{"formula": "tungstenite (WS₂)", "sg": "P6₃/mmc, no. 194", "xc": "GFN1-xTB (tight binding)", "remark": "doubtful: it relaxed to a cell whose proportions differ from the given one's by over 8%", "lowest optical phonon at the zone centre (negative if imaginary) [cm⁻¹]": 23.63}
{"formula": "cubic perovskite CaMoO3", "sg": "Pm-3m", "case": "at 6 GPa", "xc": "DFT (PBE)", "lowest optical phonon at the zone centre (negative if imaginary) [cm⁻¹]": -43.00}
{"formula": "Cd₂Zn₂S₃Se", "sg": "P3m1, no. 156", "xc": "Stillinger-Weber (force field)", "lowest optical phonon at the zone centre (negative if imaginary) [cm⁻¹]": 56.12}
{"formula": "MgTaNbO₆", "sg": "P4̄2₁m, no. 113", "xc": "DFT (r2SCAN)", "lowest optical phonon at the zone centre (negative if imaginary) [cm⁻¹]": -66.08, "mean electronic relative permittivity": 5.037, "long-wavelength refractive index (mean over directions)": 2.244, "birefringence (extraordinary less ordinary index)": 0.098}
{"formula": "hcp Sr", "sg": "P6₃/mmc, no. 194", "xc": "DFT-LDA", "lowest optical phonon at the zone centre (negative if imaginary) [cm⁻¹]": 42.95}
{"formula": "Bi2TiAlO6", "sg": "Fm-3m", "xc": "SevenNet-0 (machine-learned potential)", "lowest optical phonon at the zone centre (negative if imaginary) [cm⁻¹]": -204.6}
{"formula": "epsilon-Ti₂N", "case": "under uniaxial strain of +3% in the [100] direction, other dimensions fixed", "xc": "GFN1-xTB (tight binding)", "lowest optical phonon at the zone centre (negative if imaginary) [cm⁻¹]": 137.4}
{"formula": "ordered In₀.₅Al₁.₅O₃", "sg": "Pm, no. 6", "xc": "SevenNet-l3i5 (machine-learned potential)", "lowest optical phonon at the zone centre (negative if imaginary) [cm⁻¹]": -88.03}
{"formula": "wurtzite ZnS", "case": "from an initial WZ structure", "xc": "DFT (PBE)", "lowest optical phonon at the zone centre (negative if imaginary) [cm⁻¹]": 67.01, "mean electronic relative permittivity": 5.847, "long-wavelength refractive index (mean over directions)": 2.418, "birefringence (extraordinary less ordinary index)": 0.024, "measured": "ZnS (F-43m): electronic permittivity 5.13; ZnS (cubic, F-43m): refractive index 2.3 (at 1060 nm, 298 K); ZnS (wurtzite, P63mc): size of the birefringence 0.004 (single crystal, at 1400 nm)"}
{"formula": "ordered Ge₀.₂₅Si₀.₇₅", "sg": "P2/m, no. 10", "case": "biaxially strained by -1.6% in the (100) plane", "xc": "DFT (PBEsol)", "lowest optical phonon at the zone centre (negative if imaginary) [cm⁻¹]": 74.64}
{"formula": "tetragonal ZrO₂", "case": "under biaxial strain of -4.5% in the (100) plane, other dimensions fixed", "xc": "DFT (PBE)", "lowest optical phonon at the zone centre (negative if imaginary) [cm⁻¹]": 146.7, "mean electronic relative permittivity": 5.602, "long-wavelength refractive index (mean over directions)": 2.367, "measured": "ZrO2 (tetragonal, P42/nmc): refractive index 2.05 (film, visible region, approximate); unstrained ZrO2 (tetragonal, P42/nmc): electronic permittivity 4.9 (orientation average)"}
{"formula": "cubic K₃Bi", "case": "-1% uniaxial strain parallel to [110]", "xc": "rev-vdW-DF2", "lowest optical phonon at the zone centre (negative if imaginary) [cm⁻¹]": 56.86}
{"formula": "B3AlN2Sb2", "sg": "P3m1", "xc": "MACE-MPA-0 (machine-learned potential)", "lowest optical phonon at the zone centre (negative if imaginary) [cm⁻¹]": -37.56}
{"formula": "pyrochlore La₂Ti₂O₇", "sg": "Fd3̄m, no. 227", "xc": "MACE-MPA-0 (machine-learned potential)", "lowest optical phonon at the zone centre (negative if imaginary) [cm⁻¹]": -148.7}
{"formula": "WRuN₂", "sg": "P3m1, no. 156", "xc": "PET-OMat-S (machine-learned potential)", "lowest optical phonon at the zone centre (negative if imaginary) [cm⁻¹]": 68.23}
{"formula": "AgZn₂InSe₄", "sg": "Pm, no. 6", "xc": "PET-MAD-S 1.6 (machine-learned potential)", "lowest optical phonon at the zone centre (negative if imaginary) [cm⁻¹]": 17.58}
{"formula": "ordered Mg₀.₅Zn₀.₅O", "sg": "R3m, no. 160", "case": "biaxially strained by +2% in the (101̄0) plane", "xc": "DFT (PBE)", "lowest optical phonon at the zone centre (negative if imaginary) [cm⁻¹]": 114.5, "mean electronic relative permittivity": 3.873, "long-wavelength refractive index (mean over directions)": 1.968}
{"formula": "HfIn₃N₄", "sg": "Pm3̄m, no. 221", "case": "at the lattice parameters of HfSc₃N₄", "xc": "MACE-MPA-0 (machine-learned potential)", "lowest optical phonon at the zone centre (negative if imaginary) [cm⁻¹]": 94.07}
{"formula": "Zn₂SnPCl₃", "sg": "P4/mmm, no. 123", "xc": "PET-MAD-S 1.6 (machine-learned potential)", "lowest optical phonon at the zone centre (negative if imaginary) [cm⁻¹]": -63.99}
{"formula": "Al3As2Sb", "sg": "Imm2", "xc": "rev-vdW-DF2", "lowest optical phonon at the zone centre (negative if imaginary) [cm⁻¹]": 74.31}
{"formula": "TiS₂", "sg": "P3̄m1, no. 164", "xc": "PBE+D3(BJ)", "lowest optical phonon at the zone centre (negative if imaginary) [cm⁻¹]": 167.2}
{"formula": "Zn₄SSeTe₂", "sg": "Pm, no. 6", "xc": "PET-OMat-S+D3(BJ) (machine-learned potential)", "lowest optical phonon at the zone centre (negative if imaginary) [cm⁻¹]": 24.43}
{"formula": "HfTiSiGe", "sg": "Pm, no. 6", "xc": "PET-OMat-S (machine-learned potential)", "lowest optical phonon at the zone centre (negative if imaginary) [cm⁻¹]": 105.2}
{"formula": "MnFe₂Co₂", "sg": "Imm2, no. 44", "xc": "MEAM (force field)", "lowest optical phonon at the zone centre (negative if imaginary) [cm⁻¹]": 85.55}
{"formula": "Sc2BiRuO6", "sg": "R3", "xc": "MACE-MPA-0 (machine-learned potential)", "lowest optical phonon at the zone centre (negative if imaginary) [cm⁻¹]": 109.0}
{"formula": "TiMoCo₂Si₂", "sg": "P2₁/m, no. 11", "xc": "PET-OMat-S (machine-learned potential)", "lowest optical phonon at the zone centre (negative if imaginary) [cm⁻¹]": 141.6}
{"formula": "TiCl₄", "sg": "P2/c, no. 13", "xc": "PBE+D3(BJ)", "lowest optical phonon at the zone centre (negative if imaginary) [cm⁻¹]": 46.32, "mean electronic relative permittivity": 3.982, "long-wavelength refractive index (mean over directions)": 1.995}
{"formula": "Ga2TeS", "sg": "R-3m", "xc": "PET-OMat-S (machine-learned potential)", "lowest optical phonon at the zone centre (negative if imaginary) [cm⁻¹]": 41.53}
{"formula": "MgTiO₃", "sg": "R3m, no. 160", "xc": "DFT (r2SCAN)", "lowest optical phonon at the zone centre (negative if imaginary) [cm⁻¹]": -92.80}
{"formula": "SnSi4C5", "sg": "P3m1", "case": "-3.6% biaxial strain in the (0001) plane", "xc": "GFN1-xTB (tight binding)", "lowest optical phonon at the zone centre (negative if imaginary) [cm⁻¹]": 88.83}
{"formula": "MoGe2C3", "sg": "P63mc", "xc": "PET-OMat-S (machine-learned potential)", "lowest optical phonon at the zone centre (negative if imaginary) [cm⁻¹]": 57.61}
{"formula": "Ir₂Cu", "sg": "I4/mcm, no. 140", "xc": "PET-OMat-S (machine-learned potential)", "lowest optical phonon at the zone centre (negative if imaginary) [cm⁻¹]": 60.20}